DFT results

At the PET-OMat-S (machine-learned potential) level, BiCdMgK$_{3}$O$_{6}$ (C2, No. 5) (remark: without LO-TO splitting) shows a top optical phonon of 498 cm⁻¹. At the PBEsol level, In2Al2SbAs3 (P-4m2) (remark: without LO-TO splitting) shows a top optical phonon of 345 cm⁻¹. According to HSE06, Cd$_{4}$Zn$_{2}$SeTe$_{5}$ (P3m1, No. 156) (-1.5% biaxial strain in the (0001) plane) (remark: without LO-TO splitting) has a top optical phonon of 217 cm⁻¹. According to r2SCAN, SiSn (Pmm2, No. 25) (remark: without LO-TO splitting) has a top optical phonon of 438 cm⁻¹. At the MACE-MPA-0 (machine-learned potential) level, MoTi$_{2}$ (Cmcm, No. 63) (remark: without LO-TO splitting) shows a top optical phonon of 220 cm⁻¹. According to LDA, AlBrI$_{2}$ (Cm, No. 8) (remark: without LO-TO splitting) has a top optical phonon of 432 cm⁻¹. At the HSE06 level, zinc blende BeSe (F$\bar{4}$3m, No. 216) (-1.2% biaxial strain in the (111) plane) (remark: without LO-TO splitting) shows a top optical phonon of 530 cm⁻¹. Experimentally, BeSe (F-43m) has a highest zone-centre phonon of 501 cm⁻¹ (film, Raman scattering). According to PBEsol, A15 IrV$_{3}$ (-1.5% uniaxial strain along [001]) (remark: without LO-TO splitting) has a top optical phonon of 344 cm⁻¹. At the r2SCAN level, CdLa (Cmcm, No. 63) (remark: without LO-TO splitting) shows a top optical phonon of 137 cm⁻¹. According to r2SCAN, CdAgLiSiSe$_{3}$Te (P1, No. 1) (remark: without LO-TO splitting) has a top optical phonon of 414 cm⁻¹. According to PET-OMAD-S (machine-learned potential), CuMgSr (P4/nmm, No. 129) (remark: without LO-TO splitting) has a top optical phonon of 251 cm⁻¹. At the HSE06 level, ZnAu$_{2}$CaSr (Imm2, No. 44) (+2% uniaxial strain along [001]) (remark: without LO-TO splitting) shows a top optical phonon of 151 cm⁻¹. At the GFN1-xTB (tight binding) level, GeSn$_{2}$ (P3m1, No. 156) (remark: without LO-TO splitting) shows a top optical phonon of 232 cm⁻¹. According to PET-OMat-S (machine-learned potential), Ga$_{3}$Sc$_{6}$CdMg$_{2}$ (Cmmm, No. 65) (remark: without LO-TO splitting) has a top optical phonon of 265 cm⁻¹. At the PBEsol level, Lu$_{2}$Ba$_{3}$Se$_{6}$ (I4/mmm, No. 139) (remark: without LO-TO splitting) shows a top optical phonon of 236 cm⁻¹. According to MACE-MPA-0 (machine-learned potential), Ga$_{5}$P$_{3}$AsSb (R3m, No. 160) (remark: without LO-TO splitting) has a top optical phonon of 356 cm⁻¹. According to r2SCAN+D3(BJ)-ATM, Ga$_{2}$InLuN$_{4}$ (I$\bar{4}$, No. 82) (remark: without LO-TO splitting) has a top optical phonon of 645 cm⁻¹. At the HSE06 level, In$_{2}$CdSiN$_{4}$ (I$\bar{4}$2m, No. 121) (at 10 GPa) (remark: without LO-TO splitting) shows a top optical phonon of 852 cm⁻¹. At the PBEsol level, TiV (P21/m) (remark: without LO-TO splitting) shows a top optical phonon of 241 cm⁻¹. According to r2SCAN, HfNH (F$\bar{4}$3m, No. 216) (remark: without LO-TO splitting) has a top optical phonon of 1192 cm⁻¹. At the PET-OMAD-S (machine-learned potential) level, In4NP2As (Pmm2) (remark: without LO-TO splitting) shows a top optical phonon of 398 cm⁻¹. At the HSE06 level, InAgMg$_{2}$Se$_{4}$ (I$\bar{4}$2m, No. 121) (remark: without LO-TO splitting) shows a top optical phonon of 277 cm⁻¹. At the r2SCAN level, Mo2W5 (R-3m) (remark: without LO-TO splitting) shows a top optical phonon of 239 cm⁻¹. At the r2SCAN level, Al$_{5}$ScN$_{6}$ (P$\bar{4}$m2, No. 115) (-1.6% biaxial strain in the (110) plane) (remark: without LO-TO splitting) shows a top optical phonon of 863 cm⁻¹. According to PET-MAD-S 1.6 (machine-learned potential), AlInF4 (C2/c) (remark: without LO-TO splitting) has a top optical phonon of 637 cm⁻¹. According to PBEsol, MoNb$_{7}$W$_{4}$ (I4/mmm, No. 139) (remark: without LO-TO splitting) has a top optical phonon of 249 cm⁻¹. At the PBEsol level, ZnHgMg$_{2}$Te$_{4}$ (Pmm2, No. 25) (+1.6% biaxial strain in the (100) plane) (remark: without LO-TO splitting) shows a top optical phonon of 256 cm⁻¹. According to PBEsol, GaIn$_{2}$ (C2/m, No. 12) (on the lattice of In2Sn) (remark: without LO-TO splitting) has a top optical phonon of 98 cm⁻¹. According to r2SCAN, GeSiCSn (P$\bar{4}$m2, No. 115) (remark: without LO-TO splitting) has a top optical phonon of 559 cm⁻¹. At the rVV10 level, PbBrI (R$\bar{3}$m, No. 166) (+1% biaxial strain in the (0001) plane) (remark: without LO-TO splitting) shows a top optical phonon of 127 cm⁻¹. According to PET-OMat-S (machine-learned potential), Ga2Al3PBi4 (R3m) (on the lattice of Ga2Al3PSb4) (remark: without LO-TO splitting) has a top optical phonon of 435 cm⁻¹. At the r2SCAN level, zircon-type HfSiO$_{4}$ (-2% biaxial strain in the (110) plane) (remark: without LO-TO splitting) shows a top optical phonon of 1056 cm⁻¹. Experimentally, unstrained HfSiO4 (I41/amd) has a highest zone-centre phonon of 1018 cm⁻¹ (Raman spectroscopy).